Calculations on La₂YIn₃Se₆ (C2/m, no. 12) with SCAN yield a conduction-band effective mass of 0.72 m_0.

With r²SCAN+D3(BJ), we obtain for gamma-SeO2 (Pmc21) (-1% biaxial strain in the (001) plane) an average volume per atom of 13.9 Å³/atom. In experiments on unstrained SeO2 (P42/mbc), the volume is 14.58 Å³/atom (139 K, diffraction).

Calculations on rhombohedral BiFeO₃ (R3c, no. 161) (under biaxial strain of -2% in the (112̄0) plane) with GGA-PBEsol yield a magnetization M of 0.00 μB per atom. Experiment gives BiFeO3 (perovskite) a saturation moment per atom of 0.01 μB (in a saturating field, 5 K, weak ferromagnetism of canted antiferromagnet, epitaxial film, SQUID magnetometry).

With vdW-DF3-opt2, we obtain for Au₅Zn₄Si (P4/mmm, no. 123) an average DOS within approximately ±0.2 eV of the Fermi level of 0.251 states/eV per atom.

With MACE-MPA-0 (machine-learned potential), we obtain for VF₃ (Pm3̄m, no. 221) a vL (polycrystal) of 8.032 km/s, a shear sound speed (polycrystalline) of 4.203 km/s and a Debye temperature ΘD from the average sound velocity of 564.2 K.

With HSE, we obtain for Cu₄Cd₂HfSnS₈ (Amm2, no. 38) (-0.8% axial strain in the [100] direction) a calculated bandgap of 1.74 eV.

Calculations on Ba2FeNbO6 (P4/mmm) (started as Cm) with LAK (remark: doubtful: it includes the strain energy of another functional's geometry) yield a formation energy per atom of -2.90 eV per atom.

With HSE06+D3(BJ), we obtain for C26H10N4O4 (P-1) a calculated bandgap of 0.68 eV.

With rVV10, we obtain for Sn₃TiSSe₇ (Cm, no. 8) a B0 of 29 GPa.

With r²SCAN, we obtain for BaCrV₂O₈ (P3̄m1, no. 164) (at the lattice parameters of BaMoV₂O₈) a R(589 nm) of 12.85 %, an optical constant n at 589 nm of 2.110, an imaginary part of the refractive index at 589 nm of 0.112, an optical constant n at 193 nm of 1.724 and an imaginary part of the refractive index at 193 nm of 1.011.

Calculations on LiLu2NbO6 (P21/c) with r²SCAN yield a conduction-band effective mass of 1.34 m_0.

Calculations on In₂BiTe (R3̄m, no. 166) with GGA-PBEsol yield a softest optical mode frequency at q = 0 (negative if unstable) of 69.43 cm-1.

With r²SCAN, we obtain for Mg₄SiGeO₈ (F4̄3m, no. 216) (under biaxial strain of -1.5% in the (001) plane) a calculated bandgap of 4.91 eV.

Calculations on Nb₂GaC MAX phase with GGA-PBEsol yield a formation energy per atom of -0.62 eV per atom.

Calculations on Ba₅ZnCd₅ (Amm2, no. 38) (under biaxial strain of +2% in the (001) plane) with GGA-PBEsol yield an average volume per atom of 34.1 Å³/atom.

Calculations on GaAl3As4 (R3m) with WC yield a calculated lowest direct bandgap of 1.162 eV. When Ga0.25Al0.75As (alloy, F-43m) is measured, the smallest direct gap is 2.42 eV (300 K, Schottky barrier photoresponse).